Simulation summary

crystal & symmetry & case & expt. & method & remark & result \\
\hline
2H-tungsten diselenide & - & -1% strain applied along the [0001] axis & unstrained WSe2 (P63/mmc): volume = 20.26 Å³/atom (diffraction) & r2SCAN+rVV10 & - & mean atomic volume 20.6 Å^3/atom \\
cubic magnesium silicide & - & +1% (110) biaxial strain & unstrained Mg2Si (antifluorite, Fm-3m): band gap = 0.77 eV (0 K, indirect) & r²SCAN & - & computed bandgap energy 0.40 eV \\
AgYS2 & #113 & - & - & r²SCAN & - & reciprocal of the direction-averaged inverse hole effective mass 0.675 m₀ \\
ordered Mg0.5Zn0.5Zr & #99 & - & - & GGA-PBEsol & - & mean atomic volume 19.8 Å^3/atom \\
NaLiIn2Se4 & I-4 & - & - & LDA & - & electron effective mass m* 0.20 m₀ \\
Ga2AuCu3Ca4 & #8 & +1% (001) biaxial strain & - & r²SCAN & - & DOS within ~0.2 eV of EF 0.459 states/eV per atom; strain energy Es 1.538 meV atom⁻¹; direction-averaged in-plane stress σip (positive for tension) 1.149 GPa \\
Cs2HgClBr3 & Immm & - & - & GGA-PBEsol & - & transverse elastic wave velocity in the polycrystal 1.059 km s⁻¹; Debye characteristic temperature from elastic data 106.1 K \\
ZrTi2ZnIn2 & I4/mmm & - & - & GGA-PBEsol & - & aggregate compressional wave velocity VP 4.990 km s⁻¹; transverse elastic wave velocity in the polycrystal 2.714 km s⁻¹; Debye characteristic temperature from elastic data 342.7 K \\
SnCdSeTe & #160 & constrained to the CdZnSeTe lattice & - & GGA-PBEsol & doubtful: a control may not isolate what it is meant to, or may not be quite as described & computed bandgap energy 0.00 eV \\
BeMgGe2P4 & #82 & - & - & PBEsol+D3 & - & mean atomic volume 19.3 Å^3/atom \\
MoV2TiO6 & #146 & - & - & MS-B86bl & doubtful & magnetic moment per atom 0.20 μ_B/atom \\
PbCdSb2 & #122 & - & - & revTPSS & - & DOS within ~0.4 eV of EF 0.188 states/eV per atom \\
GaAlAg2Se2Te2 & #5 & - & - & GGA-PBEsol & - & reciprocal of the direction-averaged inverse hole effective mass 0.181 m₀; Hill shear modulus 17.45 GPa; Young's modulus (Voigt–Reuss–Hill average) 47.21 GPa; Poisson's ratio (Hill) 0.352; aggregate compressional wave velocity VP 3.701 km s⁻¹ \\
PtBaGe3 & #107 & - & a = 4.564, c = 10.234 Å (293 K, diffraction) & r²SCAN & - & density ρ 8.444 g/cc; ⟨dNN⟩ 2.714 Å; unit cell dimension a 4.592 Å; c-axis length 10.26 Å; avg. 1NN shell distance (Ge site) 2.664 Å \\
WAlC2 & P3m1 & - & - & PET-OMat-S (machine-learned potential) & - & Hill shear modulus 54.45 GPa; Young's modulus (Voigt–Reuss–Hill average) 148.2 GPa; elastic stiffness coefficient c11 260.7 GPa; elastic stiffness coefficient c12 158.0 GPa; elastic stiffness coefficient c13 134.6 GPa; elastic stiffness coefficient c33 233.2 GPa \\
1T-platinum ditelluride & - & -0.8% (0001) biaxial strain & - & SevenNet-0 (machine-learned potential) & without LO-TO splitting & highest optical phonon frequency at Γ 121 cm-1 \\
Zn2MgS3 & #156 & -0.5% (0001) biaxial strain & - & GGA-PBEsol & without LO-TO splitting & highest optical phonon frequency at Γ 383 cm-1 \\
ZnCaO2 & #115 & - & - & GGA-PBEsol & - & mean atomic volume 12.9 Å^3/atom \\
MoPt & Pmma & -0.8% biaxial strain in the (010) plane & - & GGA-PBEsol & without LO-TO splitting & highest optical phonon frequency at Γ 235 cm-1 \\
Al2AuCuO4 & #187 & superlattice with 1/1 periodicity & - & RS-DDH & - & computed bandgap energy 2.19 eV \\
ordered Ti3In0.5Ga0.5 & #187 & - & - & r²SCAN & - & lowest zone-center optical phonon frequency (negative if imaginary) 114.5 cm-1 \\
ScY2Zn & #123 & - & - & GGA-PBEsol & - & Debye characteristic temperature from elastic data 280.2 K \\
PtLi2Cs2O4 & #12 & - & - & HSE & - & computed bandgap energy 2.37 eV \\
ordered CaS0.5Se0.5 & #123 & +1.5% (001) biaxial strain & - & r²SCAN & - & strain energy Es 4.353 meV atom⁻¹; direction-averaged in-plane stress σip (positive for tension) 1.905 GPa \\